Computed values

| Crystal | Symmetry | Case | Method | Remark | Result | experiment |
|---|---|---|---|---|---|---|
| ScInGa2O6 | R3 | R3 order with 46% unlike pairs | DFT-LDA | doubtful: it includes the strain energy of another functional's geometry | enthalpy of formation -2.5 eV atom⁻¹ | - |
| Cu1 Ni1 | Cmmm | - | DFT (PBE) | - | enthalpy of formation 0.1 eV atom⁻¹ | - |
| Au1 Se2 Tl1 | I-4m2 | at the lattice parameters of AgTlSe2 | DFT (PBEsol) | - | electronic DOS in a window of about ±0.2 eV centered on the Fermi energy 0.575 states/eV per atom; average Fermi velocity 5.146 10⁵ m/s | - |
| corundum-type Mg4Ta2O9 | - | - | PET-OMat-S (machine-learned potential) | - | V/N 11 Å^3/atom | volume 10.82 Å³/atom (diffraction) |
| As1 Br1 V1 | - | sheet, under an in-plane biaxial strain of +1% | DFT (PBE) | doubtful: the smearing may have much effect on the result | electron affinity (EA) 4.0 eV | - |
| zircon-type LaPO4 | - | - | r2SCAN meta-GGA | doubtful: it includes the strain energy of another functional's geometry | enthalpy of formation -3.3 eV atom⁻¹ | LaPO4 (P21/c): formation enthalpy -3.445 eV/atom (powder, 298 K, oxide melt solution calorimetry) |
| ZrSi4C3Ge2 | R3m | at 9 GPa | CHGNet 0.3.0 (machine-learned potential) | - | V/N 13 Å^3/atom | - |
| F4 K2 Pb1 | I4/mmm | - | MACE-MPA-0 (machine-learned potential) | - | min. optical phonon freq. at Γ (imag. as negative) -88.48 cm-1 | - |
| CsCl-type CoFe | - | - | r2SCAN meta-GGA | - | electronic DOS in a window of about ±0.2 eV centered on the Fermi energy 0.377 states/eV per atom; average Fermi velocity 6.255 10⁵ m/s; spin polarization ratio near the Fermi energy -32.29 %; maximum site-projected spin moment 2.992 Bohr magnetons | ordered moment 3 μB (CuZn type, for Fe, ordered state) |
| Ba2ZrTiO6 | Amm2 | -0.5% uniaxial strain along [100] | LDA+U | - | m_e* 0.67 m_0 | - |
| Heusler MnFe2Si | - | - | DFT (PBEsol) | doubtful | Hill shear modulus 78.98 GPa; E_VRH 215.5 GPa; Poisson's ratio from the Hill-averaged bulk and shear moduli 0.364 | - |
| C7 Sn1 | Cm | - | GFN1-xTB (tight binding) | doubtful: it relaxed to a cell whose proportions differ from the given one's by over 8% | V/N 9 Å^3/atom | - |
| Al8 As5 P3 | Amm2 | - | DFT-LDA | - | enthalpy of formation -0.5 eV atom⁻¹ | - |
| Ca6 Cl6 P1 Sb1 | P4/mmm | at the lattice parameters of Ca6PAsCl6 | DFT (PBE) | without LO-TO splitting | highest Γ-point phonon frequency 324 cm-1 | - |
| L12 TiZn3 | - | - | MACE-MPA-0 (machine-learned potential) | - | incompressibility 118 GPa | - |
| Hf2ZrNbO8 | Amm2 | +4.5% shear strain between [001] and [010] | DFT (PBEsol) | doubtful | electronic DOS in a window of about ±0.4 eV centered on the Fermi energy 0.299 states/eV per atom | - |
| O4 Si1 Zr1 | P-4m2 | - | rigid-ion Morse (force field) | - | V/N 11 Å^3/atom | O4 Si1 Zr1 (I41/amd): volume 10.97 Å³/atom (diffraction) |
| Se4 V1 Zr1 | Pc | - | SevenNet-l3i5 (machine-learned potential) | doubtful: it relaxed to a cell whose proportions differ from the given one's by over 8% | min. optical phonon freq. at Γ (imag. as negative) 63.00 cm-1 | - |
| simple cubic Bi | Pm-3m | - | DFT (PBE) | - | ρ_calc 9.948 g/cm3; average nearest-neighbor distance ⟨d_NN⟩ 3.267 Å; cell length a 3.267 Å; average distance from the Bi site to its 6 nearest neighbors 3.267 Å | Bi (rhombohedral, R-3m): density 9.8 g/cm³ (298 K) |
| Nb | Im-3m | - | DFT (PBEsol) | - | ρ_calc 8.836 g/cm3; average nearest-neighbor distance ⟨d_NN⟩ 2.831 Å; cell length a 3.269 Å; average distance from the Nb site to its 8 nearest neighbors 2.831 Å | density 8.57 g/cm³ (at STP), a = 3.29 Å (bcc, 298 K) |
| rutile GeO2 | - | (001) plane strained biaxially by +1% | PBEsol+D3(BJ) | - | V/N 10 Å^3/atom | unstrained GeO2 (P42/mnm): volume 9.26 Å³/atom (diffraction) |
| Ga1 In2 N3 | Cc | - | RPBE | - | enthalpy of formation 0.0 eV atom⁻¹ | - |
| zinc-blende GaAs | F-43m | (110) plane strained biaxially by -1% | DFT (PBEsol) | - | energy relative to the unstrained structure 2.361 meV atom⁻¹; average in-plane stress (σ_xx + σ_yy)/2 (tensile > 0) -1.554 GPa | - |
| tetragonal PbTiO3 | P4mm | under biaxial strain of +2% in the (001) plane, other dimensions fixed | DFT (PBEsol) | - | energy relative to the unstrained structure 9.672 meV atom⁻¹; average in-plane stress (σ_xx + σ_yy)/2 (tensile > 0) 6.254 GPa | - |
| Al1 In3 P4 | Cm | -0.8% strain applied along the [001] axis | r2SCAN meta-GGA | - | V/N 24 Å^3/atom | - |
| C3 Si2 Ti1 | P3m1 | - | DFT-LDA | - | electronic DOS in a window of about ±0.2 eV centered on the Fermi energy 0.386 states/eV per atom | - |
| B2 AlRh | - | - | DFT-LDA | doubtful | electronic DOS in a window of about ±0.2 eV centered on the Fermi energy 0.282 states/eV per atom | - |
| MgCd2Te3 | P63mc | - | HSE06@PBE | - | computed bandgap 1.7 eV | - |
| Al1 Ge1 H1 Sr1 | P3m1 | - | PET-MAD-S 1.6 (machine-learned potential) | - | V/N 19 Å^3/atom | - |
| C4 Ge1 Hf2 Si3 | R3m | (0001) plane strained biaxially by +3% | rev-vdW-DF2 | - | cell length a 3.288 Å; c 45.79 Å; ρ_calc 6.530 g/cm3; average nearest-neighbor distance ⟨d_NN⟩ 2.020 Å; minimum distance from Hf to its nearest neighbors 2.076 Å; longest Hf bond length in the first coordination shell 2.247 Å | - |
| Ba1 Ge1 Hg1 Se4 | Ama2 | +1.8% [001]/[010] shear strain | LAK | - | computed bandgap 1.8 eV | unstrained Ba1 Ge1 Hg1 Se4 (Ama2): band gap 2.49 eV (powder) |
| CsCl-type RuSi | - | - | DFT-LDA | - | cell length a 2.899 Å; ρ_calc 8.801 g/cm3; average nearest-neighbor distance ⟨d_NN⟩ 2.511 Å | a = 2.913 Å (powder), density 8.5 g/cm³ (β, B2) |